DFT results

[r2SCAN] vysotskite (palladium(II) sulfide) [P4_2/m]: volume = 17 Å³ per atom [lab value: volume = 17.07 Å³/atom (diffraction)]
[PET-OMAD-S+D3(BJ) (machine-learned potential)] WMoS4 [P-6m2], -1% uniaxial strain along [11-20]: volume = 16 Å³ per atom
[PBE] Hf3ZrS8 [P-4m2]: volume = 21 Å³ per atom
[SevenNet-0 (machine-learned potential)] Zr2CSn MAX phase [P63/mmc]: volume = 18 Å³ per atom
[LDA] ScGa2AlO6 [R3], -1.5% biaxial strain in the (0001) plane: volume = 9 Å³ per atom
[LDA] hafnium titanate [I-4m2]: volume = 12 Å³ per atom
[PBEsol] Sn5Se4Te [I-4m2]: volume = 28 Å³ per atom
[r2SCAN] Hg2BiBr [R-3m], at 2 GPa: volume = 29 Å³ per atom
[PET-OMat-S (machine-learned potential)] CaCu5-type SrCu5: volume = 16 Å³ per atom [lab value: volume = 16.21 Å³/atom (diffraction)]
[CHGNet 0.3.0 (machine-learned potential)] MnZnTe2 [R-3m], +2.4% uniaxial strain along [0001]: volume = 25 Å³ per atom
[rVV10] PbSi3C2Ge2 [P3m1]: volume = 17 Å³ per atom
[r2SCAN] cubic vanadium monocarbide, -0.8% biaxial strain in the (001) plane: volume = 9 Å³ per atom [lab value: unstrained VC (Fm-3m): volume = 9.14 Å³/atom (diffraction)]